When ordered Hf0.5Ti0.5N [No. 166] is calculated with the RPA on formation and cohesion (on r2SCAN's orbitals) (remark: from hcp Ti), the formation energy from exact exchange plus RPA correlation (EXX+RPA) is -1.76 eV per atom.
When dimolybdenum nitride [No. 141] is calculated with the RPA on formation and cohesion (on r2SCAN's orbitals), the formation energy from exact exchange plus RPA correlation (EXX+RPA) is -0.27 eV per atom and the cohesive energy in the random-phase approximation is 6.08 eV per atom. Experiment gives it a formation enthalpy of -81.9 kJ/mol (at 298 K, by combustion calorimetry).
We ran the RPA on formation and cohesion (on r2SCAN's orbitals) on HfTaC2 [R-3m] and found that its formation energy from exact exchange plus RPA correlation (EXX+RPA) is -0.94 eV per atom and its cohesive energy in the random-phase approximation is 8.10 eV per atom.